Compound & Space group & Case & Theory & Remark & Result & experiment \\
\hline
orthorhombic perovskite lanthanum gallium oxide & - & - & LDA & - & volume 11.4 Å³ per atom & volume = 11.78 Å³/atom (diffraction) \\
rock-salt VO & Fm-3m & - & revPBE & - & spin magnetic moment of V 1.82 μ_B & - \\
spinel cadmium thiochromite & Fd$\bar{3}$m, #227 & - & LDA & of the electrons alone, at long wavelengths & refractive index 3.59; Δn 0.000 & refractive index = 2.97 (spinel, at 1500 nm, 298 K, ellipsometry) \\
monoclinic lanthanum magnesium titanate (La$_2$MgTiO$_6$) & P2$_1$/c, #14 & r2SCAN-optimized structure & an optimally tuned hybrid with spin-orbit coupling & - & calculated band gap 5.43 eV & - \\
Ca2Ge & Pnma & - & r²SCANh & - & calculated band gap 0.97 eV & - \\
tetragonal Ge$_3$Nb$_5$ & - & - & B3LYP & - & volume 17.1 Å³ per atom & - \\
thortveitite-type Mn2P2O7 & C2/m & - & r²SCAN+rVV10 & - & cell parameter a 6.617 Å; b 8.533 Å; c lattice constant 4.527 Å; angle between the a and c axes 102.62 deg & a = 6.62, b = 8.578, c = 4.538 Å (powder, 296 K, X-ray diffraction, on the paper's own axes) \\
tetragonal potassium hyperoxide & I4/mmm, #139 & - & BEEF-vdW & - & net magnetization 0.33 Bohr magnetons per atom & - \\
perovskite strontium metagermanate & - & - & HSEsol & - & volume 10.7 Å³ per atom & SrGeO3 (C2/c): volume = 15.91 Å³/atom (293 K, diffraction) \\
danburite (B$_2$CaO$_8$Si$_2$) & - & - & HSE06 & of the electrons alone, at long wavelengths & refractive index 1.62; Δn 0.00561 & refractive index = 1.633 (danburite, at 589 nm), size of the birefringence = 0.006 (danburite, single crystal, at 589 nm, approximate, yellow natural gem) \\
monoclinic AsCs$_3$Nb$_2$Se$_{11}$ & Cc, #9 & - & PBEsol & - & volume 30.8 Å³ per atom & volume = 31.08 Å³/atom (diffraction) \\
orthorhombic perovskite terbium orthoferrite & - & - & revPBE+D3 & 4f moments left out & spin magnetic moment of Fe 3.55 μ_B & ordered moment = 4.8 μB (for Fe, 1.5 K, neutron diffraction) \\
zinc-blende boron monophosphide & F$\bar{4}$3m, #216 & r2SCAN-optimized structure & r²SCAN with independent particles and HSE06's gap, where absorption reaches 1 per μm & by direct transitions alone, 2.38 eV above the indirect gap & calculated E$_g$,opt 4.34 eV & band gap = 2.1 eV (indirect) \\
alpha-BIBO & C2, #5 & - & revTPSS & - & volume 11.9 Å³ per atom & volume = 11.13 Å³/atom (diffraction) \\
rock-salt silver monobromide & - & - & optB86b-vdW & without LO-TO splitting & maximum zone-center phonon frequency (no LO-TO splitting) 87 cm^-1 & highest zone-centre phonon = 79 cm⁻¹ (290 K, far-infrared reflection) \\
hcp thulium & - & - & r2SCAN & - & polycrystalline shear modulus G 33.2 GPa; E (polycrystalline average) 80.2 GPa; Poisson's ratio (polycrystalline average) 0.208; elastic stiffness coefficient c$_{11}$ 93.7 GPa; elastic stiffness coefficient c$_{12}$ 32.3 GPa; elastic stiffness coefficient c$_{13}$ 17.9 GPa & shear modulus = 30.4 GPa (hcp, 300 K), Young's modulus = 73.9 GPa (hcp), Poisson's ratio = 0.217 (hcp), C11 = 92.5 GPa (ultrasonic velocities at room temperature), C12 = 33.5 GPa (ultrasonic velocities at room temperature) \\